Task: estimate the r²SCAN+rVV10 result for L12 NiPt3 in Pm-3m (remark: doubtful).
Answer: magnetic moment per atom 0.44 Bohr magnetons per atom

Q: What does r2SCAN give for Cl4 K1 Rb1 Ru1 S2 in I-4m2 (remark: doubtful)?
A: The orientationally averaged effective hole mass (harmonic average) is 1.106 m_0.

Task: estimate the r²SCAN+SOC result for ordered Zr2.5Ti0.5Sn in I4/mmm.
Answer: electronic density of states near the Fermi level (within about 0.4 eV) 1.173 states/eV per atom

Task: estimate the HSE06 result for As2 Cu1 Ga3 Se2 in P-4m2.
Answer: lowest Γ-point phonon frequency excluding acoustic modes (imaginary reported as negative) 58.98 cm^-1

Task: estimate the GFN1-xTB (tight binding) result for In8P7As in F-43m.
Answer: lowest Γ-point phonon frequency excluding acoustic modes (imaginary reported as negative) 37.48 cm^-1

Task: estimate the PBEsol result for Cs1 I3 K2 in P-3m1.
Answer: second-order elastic constant C13 9.46 GPa, second-order elastic constant C33 15.87 GPa, second-order elastic constant C44 9.29 GPa, Poisson's ratio ν_H in the Hill approximation 0.293, aggregate compressional wave velocity V_P 2.308 km/s and polycrystalline transverse sound velocity 1.249 km/s

Task: estimate the PET-OMAD-S (machine-learned potential) result for Cl1 Cs4 I4 Tl1 in I4 (+1.6% uniaxial strain along [100]).
Answer: volume per atom 50.7 Å³ per atom

Task: estimate the PET-OMat-S+D3(BJ) (machine-learned potential) result for orthorhombic BaTiO3 (+1.12% shear strain between [100] and [001]).
Answer: strain energy per atom 0.200 meV per atom and shearing stress 0.908 GPa

Q: What does HSE06 give for Ga3Al5P8 in R3m?
A: The calculated lowest direct bandgap is 2.862 eV.

Q: What does r2SCAN give for Lu6Al2O in Fm-3m?
A: The density ρ is 9.403 g/cm3, the average nearest-neighbor distance is 2.523 angstrom, the lattice parameter along the a axis is 9.248 angstrom and the average distance from the Lu site to its first coordination shell is 2.310 angstrom.

Task: estimate the PET-OMat-S+D3(BJ) (machine-learned potential) result for Al1 Cd2 K1 S4 in I-42m.
Answer: lowest Γ-point phonon frequency excluding acoustic modes (imaginary reported as negative) 68.55 cm^-1

Q: What does DD-r²SCANH give for Ga1 Nb1 O4 in P2_12_12?
A: The calculated bandgap is 4.16 eV.

Task: estimate the HSE06 result for AlIn2Se2S2 in C2/m.
Answer: electronic density of states near the Fermi level (within about 0.4 eV) 0.203 states/eV per atom, Voigt–Reuss–Hill shear modulus 30.27 GPa, isotropic Young's modulus in the Voigt–Reuss–Hill (VRH) scheme 76.38 GPa, highest Gamma-point phonon wavenumber of the calculated cell 269.8 cm^-1, ΔE_mix vs. C2/m In3Se2S2 and C2/m Al3Se2S2 43.06 meV per atom and Poisson's ratio ν_H in the Hill approximation 0.262

Task: estimate the HSE06 result for Al1 Ti1 in Pmma (remark: doubtful: it includes the strain energy of another functional's geometry).
Answer: E_f -0.40 eV atom⁻¹
Experiment gives Al1 Ti1 (P4/mmm) a formation enthalpy of -72.7 kJ/mol.

Q: What does mBJ give for C5 Pb1 Si4 in I-4 (remark: doubtful)?
A: The conduction-band effective mass is 0.37 m_0.

Task: estimate the PBEsol result for Ag1 Au1 in Pmma.
Answer: electronic density of states near the Fermi level (within about 0.2 eV) 0.251 states/eV per atom, mean Fermi velocity ⟨v_F⟩ 12.02 10⁵ m/s, Voigt–Reuss–Hill shear modulus 36.32 GPa, isotropic Young's modulus in the Voigt–Reuss–Hill (VRH) scheme 100.6 GPa, Poisson's ratio ν_H in the Hill approximation 0.385 and aggregate compressional wave velocity V_P 3.583 km/s